* potassium magnesium rhodium hydride KMgRhH6 (space group F-43m, no. 216): r²SCAN frequency of the lowest Γ-point optical mode (negative values denote imaginary frequencies) -89.50 1/cm, mean electronic dielectric constant ε_∞ 4.005, orientationally averaged refractive index in the long-wavelength limit 2.001, signed birefringence (n_ε − n_ω) 0.000
* silver aluminum selenide AgAlSe2 (space group P-4m2, no. 115), ε_biax = +1.5% in the (001) plane: r²SCAN frequency of the lowest Γ-point optical mode (negative values denote imaginary frequencies) 48.86 1/cm, c-axis phonon thermal conductivity κ_ph at T = 300 K 1.087 W/(m K)
* lithium scandium nickel silicide LiScNiSi (space group F-43m, no. 216), ε_biax = +1.2% in the (001) plane: PBEsol+DMFT highest long-lived on-site d-electron moment in the paramagnetic (PM) phase 0.014 μB, maximum equal-time d-shell moment 0.998 μB
* L12 CrPt3 (space group Pm-3m, no. 221): GGA-PBEsol density of states N(E) averaged over approximately E_F ± 0.2 eV 1.178 states/eV per atom, Fermi-surface average of v_F 3.251 10⁵ m/s, spin polarization around the Fermi energy 56.55 %, maximum spin magnetic moment on a single atom 2.693 μB; vs expt.: ordered moment = 2.88 μB (for Cr, polarized neutron diffraction)
* Cs2LiGaF6 (space group Fm-3m): r²SCAN (remark: without LO-TO splitting) top zone-centre optical mode 475 1/cm
* BeSTe2Zn2 (space group P6_3mc, no. 186), ε_biax = -1.5% in the (11-20) plane: HSE12s calculated E_g^dir 1.505 eV
* sodium magnesium zirconium selenide Na2MgZrSe4 (space group P2/m, no. 10), ε_biax = +1% in the (010) plane: r²SCAN frequency of the lowest Γ-point optical mode (negative values denote imaginary frequencies) 60.46 1/cm
* LiKMoSe4 (space group I-4): GGA-PBEsol volume per atom 36.9 A^3/atom
* CsSrP (space group P4/nmm): r²SCAN (remark: doubtful: two programs disagree under PBEsol) orientation-averaged phonon thermal conductivity at 300 K 1.331 W/(m K), lattice thermal conductivity perpendicular to the c axis at 300 K 1.648 W/(m K), c-axis phonon thermal conductivity κ_ph at T = 300 K 0.697 W/(m K), average lattice thermal conductivity of the isotopically pure crystal at 300 K 1.334 W/(m K)
* InGaAlP3 (space group P3m1): GFN1-xTB (tight binding) G_VRH 32.58 GPa, VRH Young's modulus 84.73 GPa, single-crystal elastic constant C11 117.3 GPa, single-crystal elastic constant C12 49.07 GPa, single-crystal elastic constant C13 42.34 GPa, single-crystal elastic constant C33 135.2 GPa
* Ga2In2PSb3 (space group P3m1, no. 156), cell parameters taken from In2Ga2AsSb3: PET-MAD-S 1.6 (machine-learned potential) frequency of the lowest Γ-point optical mode (negative values denote imaginary frequencies) 31.17 1/cm
* AsBi3S3Te3 (space group Pm, no. 6), cell parameters taken from Bi3SbS3Te3: r2SCAN+D3(BJ) (remark: without LO-TO splitting) top zone-centre optical mode 230 1/cm
* Zn3ScS4 (space group Cmmm): HSE density of states N(E) averaged over approximately E_F ± 0.2 eV 0.261 states/eV per atom
* gallium oxide GaO (space group F-43m, no. 216): RPA@r2SCAN ΔH_f -1.05 eV per atom
* Sr4Sb2O (space group I4mm), -1% uniaxial strain along [001]: GGA-PBEsol unit-cell edge length a 4.930 angstrom, c-axis lattice parameter 17.02 angstrom, density 4.896 g cm⁻³, mean distance to the closest neighbouring atom 2.818 angstrom, shortest bond length from O to its first coordination sphere 2.467 angstrom, average transverse strain 0.233 %
* Pb6S5Se (space group C2/m, no. 12): r2SCAN+SOC ΔH_f -0.56 eV per atom
* K2FeGeTe4 (space group I-42m): PBE0-1/3 maximum spin magnetic moment on a single atom 3.643 μB
* lanthanum yttrium sulfide LaYS3 (space group Cmcm, no. 63): HSE calculated E_g^dir 2.066 eV; vs expt.: LaYS3 (P21/m): band gap = 2.0 eV (at an unstated temperature)
* Pt5Ge (space group C2/m): r²SCAN (remark: without LO-TO splitting) top zone-centre optical mode 246 1/cm
* Si4C3Ge (space group Pmm2), -1% biaxial strain in the (001) plane: PET-MAD-S 1.6 (machine-learned potential) volume per atom 12.2 A^3/atom
* Zr2CrFe3 (space group R-3m): SevenNet-0 (machine-learned potential) (remark: not the ground state) K_0 135 GPa
* lanthanum silver silicide LaAgSi2 (space group Cmcm, no. 63): HSE12s volume per atom 20.4 A^3/atom
* Ge2NbSi2W (space group Cm, no. 8): HSE density of states N(E) averaged over approximately E_F ± 0.2 eV 0.222 states/eV per atom
* HfTiSnO6 (space group P312): GGA-PBEsol ΔH_f -2.70 eV per atom